Computed values

compound & symmetry & system & theory & remark & result & experimental value \\
\hline
Hf3ZnCd2Ga6 & #12 & - & DFT (PBEsol) & - & density of states within about 0.4 eV of the Fermi level 0.306 states/eV per atom; shear modulus (Hill average) 57.14 GPa; Young's modulus (Hill average) 145.9 GPa; highest zone-centre vibration of the computed cell 205.0 cm⁻¹; energy of mixing from HfZnGa2 and HfCdGa2 in the P4/mmm structure 7.611 meV/atom; Poisson's ratio (Hill average) 0.277 & - \\
Sc2In2GaN5 & R-3m & - & MACE-MPA-0 (machine-learned potential) & - & bulk modulus 179 GPa & - \\
CaLaIrCu & #38 & - & DFT (r2SCAN) & - & volume 23.5 Å³ per atom & - \\
V5Ru & #65 & -0.75% equibiaxial strain in (100) & DFT (r2SCAN) & - & volume 13.1 Å³ per atom & - \\
ZrPt3S3Se5 & #6 & - & PET-OMAD-S+D3(BJ) (machine-learned potential) & doubtful: it relaxed to a cell whose proportions differ from the given one's by over 8%; without LO-TO splitting & highest zone-center phonon 377 cm⁻¹ & - \\
HfZn3 & #221 & - & DFT (PBEsol) & - & bulk modulus 117 GPa & - \\
ordered GeS0.2Se0.6Te0.2 & #160 & - & HSE12 & - & calculated band gap 0.65 eV & - \\
Ni3Ge & #194 & - & PBEsol+DMFT & - & largest lasting moment of a d shell in the paramagnet 0.078 μB; largest instantaneous moment of a d shell 0.999 μB; mass enhancement of the quasiparticles 1.459 & - \\
3C-aluminum nitride & - & +2% equibiaxial strain in (001) & TM & - & volume 10.6 Å³ per atom & unstrained AlN (P63mc): volume 10.43 Å³/atom (diffraction) \\
ordered PbS0.25Se0.5Te0.25 & #123 & - & BLYP & - & volume 33.4 Å³ per atom & - \\
magnesium germanium nitride (MgGeN2) & #166 & +3% equibiaxial strain in (10-10) & HSE06+BSE & - & refractive index at 589 nm with excitons 2.588 & - \\
Rb2K3AgO2Te & #25 & - & DFT (PBEsol) & doubtful & hole mass (harmonic mean over directions) 1.879 m_e & - \\
Hf3Ru2Cu & #123 & - & DFT (PBEsol) & - & volume 16.5 Å³ per atom & - \\
Cu2YBiO6 & #146 & - & DFT (r2SCAN) & doubtful & density 7.721 g/cm³; mean distance to the nearest neighbour 2.031 Å; lattice constant a 5.444 Å; lattice constant c 13.10 Å; mean distance from the Cu site to its 6 nearest neighbours 1.965 Å & - \\
niobium oxide diiodide (NbOI2) & #12 & - & HSE06+D3 & - & calculated band gap 1.59 eV & NbOI2 (C2): optical gap 1.74 eV (nanostructure, 100 nm, optical absorption) \\
ZrTa3C4 & Cmmm & - & DFT (LDA) & - & density of states within about 0.2 eV of the Fermi level 0.305 states/eV per atom & - \\